[DFT (r2SCAN)] tetragonal Ba3Si4 (P4_2/mnm, #136), +1.5% biaxial strain in the (110) plane: energy relative to the unstrained cell = 2.941 meV/atom, mean in-plane stress, positive in tension = 1.055 GPa
[DFT-PBEsol] trigonal FeCoMn (P3m1, #156) (remark: doubtful): Drude plasma energy (along c) = 4.659 eV, resistivity times mean free path, ρλ (mean over directions) = 4.624 10⁻¹⁶ Ω m², resistivity times mean free path, ρλ (in the basal plane) = 3.815 10⁻¹⁶ Ω m², resistivity times mean free path, ρλ (along c) = 8.025 10⁻¹⁶ Ω m²
[DFT (LDA)] Ga2TeS (R-3m): volume = 20.7 Å³ per atom
[PBE+U] tetragonal Cu6FeO4 (P4_2/nmc, #137): volume = 12.4 Å³ per atom
[DFT-PBE] cubic zirconia: calculated smallest direct gap = 3.740 eV; vs lab value: ZrO2 (monoclinic, P21/c): smallest direct gap = 5.3 eV (electron energy loss spectroscopy)
[DFT-PBE] Sr2ScNbO6 (P4/mmm): calculated band gap = 0.84 eV
[MACE-MPA-0 (machine-learned potential)] hexagonal Ni7Al2Si2 (P-6m2, #187) (remark: without LO-TO splitting): highest zone-center phonon = 407 cm⁻¹
[PET-OMat-S (machine-learned potential)] monoclinic Y2AlBN4 (Pm, #6) (remark: without LO-TO splitting): highest zone-center phonon = 1125 cm⁻¹
[PET-OMat-S (machine-learned potential)] tetragonal YScGe (I4/mmm, #139): shear modulus (Hill average) = 43.92 GPa, Young's modulus (Hill average) = 108.0 GPa, elastic constant C11 = 108.5 GPa, elastic constant C12 = 41.13 GPa, elastic constant C13 = 39.29 GPa, elastic constant C33 = 148.7 GPa
[PET-MAD-S 1.6 (machine-learned potential)] rhombohedral Hf2Zr2C3N (R-3m, #166): elastic constant C44 = 166.8 GPa
[PBEsol+D3] GaAs (Fm-3m), on the lattice of InAs: density of states within about 0.2 eV of the Fermi level = 0.656 states/eV per atom, mean Fermi velocity = 8.733 10⁵ m/s
[PBE+D3] Ga3AlP3As (Cm), +2% biaxial strain in the (001) plane: electron effective mass = 0.10 electron masses
[DFT-PBEsol] hexagonal titanium monoselenide (P6_3/mmc, #194), on the lattice of TiS: mean distance to the nearest neighbour = 2.449 Å, mean distance from the Se site to its 6 nearest neighbours = 2.449 Å
[DFT-PBE] hexagonal ordered Sn0.5Ge0.5 (P6_3mc, #186): energy relative to the I-4m2 structure = -120.6 meV/atom
[DFT-PBEsol] BaSrZn2O2S2 (Amm2), -2.25% biaxial strain in the (001) plane: calculated smallest direct gap = 2.391 eV
[PET-OMat-S (machine-learned potential)] tetragonal VIr2NiSi4 (P4/mmm, #123) (remark: without LO-TO splitting): highest zone-center phonon = 387 cm⁻¹
[DFT (r2SCAN)] Ga2AlAs3 (I-4m2), +3% biaxial strain in the (001) plane, other dimensions held: calculated band gap = 0.83 eV
[DFT (LDA)] MnSnO3 (R3c) (remark: not the ground state): largest spin moment on one atom = 3.949 μB
[DFT-PBE] ordered GaSe0.5S0.5, two-dimensional (2D) nanosheet, +1% biaxial strain in its plane (remark: without LO-TO splitting): highest zone-center phonon = 327 cm⁻¹
[DFT-PBE] CdSiS3, sheet (remark: doubtful: it includes the strain energy of another functional's geometry): formation energy = -0.25 eV per atom
[DFT-PBEsol] cubic rubidium chloride (Pm-3m, #221), +2.4% biaxial strain in the (110) plane, other dimensions held: lowest optical phonon at the zone centre (negative if imaginary) = 77.89 cm⁻¹, mean electronic relative permittivity = 2.684, long-wavelength refractive index (mean over directions) = 1.638; vs lab value: unstrained RbCl (NaCl structure, Fm-3m): electronic permittivity = 2.19 (square of refractive index); unstrained RbCl (β, Fm-3m): refractive index = 1.493 (at 589 nm)
[PET-OMAD-S (machine-learned potential)] orthorhombic B5N2P3 (Imm2, #44), +2% biaxial strain in the (010) plane: energy relative to the unstrained cell = 11.98 meV/atom, mean in-plane stress, positive in tension = 9.967 GPa
[SevenNet-l3i5 (machine-learned potential)] tetragonal barium iron niobate (P4/mmm, #123), +3.6% shear strain between [100] and [001]: energy relative to the unstrained cell = 4.837 meV/atom, shear stress = 3.080 GPa
[r²SCAN+D3(BJ)] hexagonal ordered In0.5Ga0.5Se (P-6m2, #187), -1.6% biaxial strain in the (0001) plane: lattice constant a = 3.819 Å, lattice constant c = 16.70 Å, density = 5.392 g/cm³, mean distance to the nearest neighbour = 2.527 Å, shortest distance from Ga to its first shell of neighbours = 2.433 Å, longest distance from Ga to its first shell of neighbours = 2.476 Å
[optB86b-vdW] YScGaN3 (I4mm), on the lattice of YScAlN3: hole mass (harmonic mean over directions) = 0.382 m_e
[PBE+U] orthorhombic LiNiGe2O6 (C222, #21): lattice constant a = 5.568 Å, lattice constant b = 9.653 Å, lattice constant c = 5.798 Å
[mBJ] rhombohedral Ba2HgB2O6 (R-3m, #166): calculated smallest direct gap = 3.353 eV
[revTPSS] YOs2Si2 (I4/mmm): density of states within about 0.2 eV of the Fermi level = 0.576 states/eV per atom
[CHGNet 0.3.0 (machine-learned potential)] CoWP (Pnma), +3% biaxial strain in the (001) plane, other dimensions held (remark: doubtful: it relaxed to a cell whose proportions differ from the given one's by over 8%): energy relative to the unstrained cell = 24.89 meV/atom, mean in-plane stress, positive in tension = 10.48 GPa
[PET-OMat-S (machine-learned potential)] ZrTiGe2 (Pmma): volume = 17.9 Å³ per atom
[DFT (r2SCAN)] Ca2TiRuO6 (I4/m), on the lattice of Sr2TiRuO6: density of states at the Fermi level = 0.253 states/eV per atom, spin polarisation near the Fermi level = -100 %, largest spin moment on one atom = 1.138 μB
[HSE06@PBE] monoclinic Ca2Mg4AsBi3 (Cm, #8), -2.4% uniaxial strain along [001]: calculated band gap = 1.00 eV